Computed values

Q: What does DFT-LDA give for C6F6 in P21/c?
A: The calculated minimum direct band gap is 3.054 eV.

Task: estimate the DFT (PBEsol) result for Pb4GaTaO8 in Cmmm (at 6 GPa).
Answer: calculated minimum direct band gap 1.627 eV

Q: What does r2SCAN meta-GGA give for chalcopyrite InCuTe₂ (ε = -2.25% along [001], all other strain components zero)?
A: The calculated minimum direct band gap is 0.493 eV.
In the lab, unstrained InCuTe2 (I-42d) shows a band gap of 1.0 eV.

Task: estimate the optPBE-vdW result for C₁₀H₆Se₂ in P-1, No. 2.
Answer: calculated minimum direct band gap 2.397 eV

Q: What does HSE06 hybrid DFT give for ZnSr₂O₃ in P-3m1, No. 164 (constrained to the Ca₂ZnO₃ lattice)?
A: The calculated minimum direct band gap is 5.028 eV.

Task: estimate the HSE06 hybrid DFT result for orthorhombic BaSi₂ (at 6 gigapascals).
Answer: calculated minimum direct band gap 1.191 eV
As measured, BaSi2 (Pnma) has a smallest direct gap of 1.39 eV (film, 500 nm, 295 K, direct absorption edge from photocurrent spectrum).

Task: estimate the r2SCAN meta-GGA result for Zr₅Al₁₅La₃O₃₇ in Cc, No. 9 (remark: doubtful: the cell isn't fully relaxed).
Answer: calculated minimum direct band gap 4.189 eV

Q: What does evGW@r²SCAN give for B2PAs in R3m (+2.4% biaxial strain in the (10-10) plane)?
A: The calculated minimum direct band gap is 3.553 eV.

Q: What does r²SCANh give for Hg₂CdTe₃ in Cmc2₁, No. 36?
A: The calculated minimum direct band gap is 0.549 eV.

Q: What does r2SCAN meta-GGA give for AlIn₄As₅ in Cm, No. 8 ((100) biaxial strain, ε∥ = +1.5%, ε⊥ = 0)?
A: The calculated minimum direct band gap is 0.333 eV.

Q: What does B1WC give for ScSeCl in Pmmn, No. 59?
A: The calculated minimum direct band gap is 2.453 eV.

Task: estimate the DSH result for CuLiRbAs in P2₁/m, No. 11 ((001) biaxial strain, ε∥ = +3%, ε⊥ = 0).
Answer: calculated minimum direct band gap 2.106 eV

Q: What does DFT (PBEsol) give for La3AuO6 in P2/m?
A: The calculated minimum direct band gap is 1.821 eV.

Q: What does HISS give for IrMnZrGe in F-43m, No. 216?
A: The calculated minimum direct band gap is 2.196 eV, the hole effective mass (harmonic mean over directions) is 0.275 mₑ, the GH is 118.4 GPa, the polycrystalline Young's modulus (Hill) is 301.3 GPa, the c11 is 363.1 GPa and the c12 is 149.1 GPa.

Q: What does HISS give for a sheet of MoWS₃Se (+2% in-plane uniaxial strain perpendicular to the shortest lattice vector, other dimensions fixed)?
A: The calculated minimum direct band gap is 2.088 eV, the E(ε) − E(0) is 5.510 meV atom⁻¹ and the σ2D (uniaxial, tensile positive) is 2.969 N/m.

Task: estimate the optPBE-vdW result for Be₂SrK₂F₈ in R-3m, No. 166.
Answer: calculated minimum direct band gap 7.490 eV

Task: estimate the r²SCAN+D3(BJ) result for C₁₀H₆O₂ in P-1, No. 2.
Answer: calculated minimum direct band gap 3.020 eV

Q: What does AK13 give for AlInAs₂ in P3m1, No. 156?
A: The calculated minimum direct band gap is 1.646 eV.

Q: What does HSE06+D3(BJ) give for H₂TeAsF₅ in P2₁, No. 4 (remark: doubtful: the cells may differ in a second way, such as a distortion that only some of them made, so their differences needn't come from the stated change)?
A: The calculated minimum direct band gap is 4.203 eV.

Q: What does HSE06 hybrid DFT give for Sr6TeS4Se in C2/m (at 0.5 GPa)?
A: The calculated minimum direct band gap is 3.316 eV and the hole effective mass (harmonic mean over directions) is 0.510 mₑ.

Q: What does MS0 give for Bi₃Ba₄LiO₁₂ in Im-3m, No. 229 (ε = +2% along [111], all other strain components zero)?
A: The calculated minimum direct band gap is 1.098 eV.

Task: estimate the GW (G0W0@PBE) result for alpha-Li₃N (biaxially strained by +2% in the (0001) plane).
Answer: calculated minimum direct band gap 1.957 eV

Q: What does MGGAC give for PdMgO₃ in P6₃/mmc, No. 194?
A: The calculated minimum direct band gap is 2.170 eV.

Task: estimate the HSE12 result for TlKCl₄ in I4₁/a, No. 88.
Answer: calculated minimum direct band gap 4.282 eV

Q: What does HSE06 hybrid DFT give for Cd2SnO4 in Pbam?
A: The calculated minimum direct band gap is 2.042 eV.

Task: estimate the HLE17 result for TlSeS in P2₁/c, No. 14 (remark: doubtful: the cell's symmetry or starting geometry may have kept it from a lower structure).
Answer: calculated minimum direct band gap 1.110 eV

Task: estimate the HSE06 hybrid DFT result for Ga₂CaTe₄ in P-42m, No. 111.
Answer: calculated minimum direct band gap 1.415 eV and median photon energy of the optical transitions 5.114 eV

Task: estimate the HSE06 hybrid DFT result for MoWTe₄ in Cmm2, No. 35.
Answer: calculated minimum direct band gap 1.472 eV

Q: What does HSE06+D3 give for Sb₂Se₂Te in R-3m, No. 166 (at 0.5 gigapascals)?
A: The calculated minimum direct band gap is 0.781 eV.

Q: What does r2SCAN meta-GGA give for Cd₅Se₄Te in R3m, No. 160?
A: The calculated minimum direct band gap is 0.455 eV.
Experimentally, CdSe0.8Te0.2 (alloy, P63mc) has a band gap of 1.56 eV (film, optical absorption).

Task: estimate the AK13 result for SnZr₂S₆ in P-3m1, No. 164.
Answer: calculated minimum direct band gap 2.194 eV

Q: What does HISS give for C₈H₁₂ in C2/c, No. 15?
A: The calculated minimum direct band gap is 7.847 eV.